First-principles data

formula  space group  system  functional  remark  result  experimental value
YRhCuZn  F4̄3m, no. 216  -  HSE06  -  elastic stiffness coefficient c44 4.24 GPa; Hill-averaged Poisson ratio 0.480; polycrystalline longitudinal elastic wave velocity v_l 3.737 km s⁻¹; S-wave velocity of the polycrystalline material 0.732 km s⁻¹; Debye temperature from elastic constants 97.02 K  -
Hf₃TiIr₄  Imm2, no. 44  -  PBEsol  -  density of electronic states g(E) within roughly 0.4 eV on either side of the Fermi level 0.681 states/eV per atom; polycrystalline shear modulus in the Voigt-Reuss-Hill approximation 57.46 GPa; Young's modulus (Voigt–Reuss–Hill average) 158.5 GPa; ω_max(Γ) of the simulation cell 240.4 cm⁻¹; mixing energy relative to TiIr and HfIr in the Cmmm structure 22.28 meV/atom; Hill-averaged Poisson ratio 0.379  -
W2SnS5Te  Cm  -  HSE06  -  computed energy band gap 0.8 eV  -
alpha′-Ag₃In  Pm3̄m, no. 221  -  PBEsol+SOC  -  formation enthalpy -0.1 eV per atom  -
VIr₂Rh  P4/mmm, no. 123  (110) in-plane biaxial strain of -1%  optB88-vdW  -  density of electronic states g(E) within roughly 0.2 eV on either side of the Fermi level 0.560 states/eV per atom; mean carrier speed at the Fermi energy 4.887 10⁵ m/s; E_strain 5.860 meV/atom; mean biaxial stress (tension positive) -6.856 GPa  -
YFe2Ga2C  P4/mmm  -3% biaxial strain in the (001) plane  r2SCAN  -  V/N 13 Å³/atom  -
TaNbN  P31m, no. 157  -  r2SCAN  -  a 5.294 Å; unit-cell edge length c 4.959 Å; density 11.91 g/cm3; mean distance to the closest neighbouring atom 2.151 Å  -
CsBe₄P₃  P4/mmm, no. 123  -  PBEsol  -  lowest optical phonon frequency at Γ (imaginary shown as negative) 74.53 cm⁻¹  -
NaCa2AsO  P4/mmm  on the lattice of NaCa2SbO  DD-RSH-CAM  -  computed energy band gap 1.9 eV  -
BaTiN₂  I4̄2d, no. 122  -  SevenNet-0+D3(BJ) (machine-learned potential)  -  formation enthalpy -1.4 eV per atom  -
SrCl₂  Pnma, no. 62  -  r2SCAN+D3(BJ)  -  V/N 29 Å³/atom  SrCl2 (Fm-3m): volume 28.30 Å³/atom (diffraction)
V3Ru  Immm  -  MS-PBEl  -  density of electronic states g(E) within roughly 0.2 eV on either side of the Fermi level 0.623 states/eV per atom; mean carrier speed at the Fermi energy 4.433 10⁵ m/s  -
Cu₂HgGeTe₂SSe  Cm, no. 8  uniaxial strain ε = -1.2% along [001]  HSE06  doubtful  computed energy band gap 0.5 eV  -
SrLaAg₂Bi₂  P3̄m1, no. 164  -  LDA  doubtful: it includes the strain energy of another functional's geometry  formation enthalpy -0.6 eV per atom  -
ZrTiNb2N2  Pm  -  r2SCAN  -  λ 0.300; electron mean free path at 300 K 6.306 nm  -
AlGa3P2Sb2  C2  -3% biaxial strain in the (100) plane  LDA  -  E_strain 16.04 meV/atom; mean biaxial stress (tension positive) -3.785 GPa  -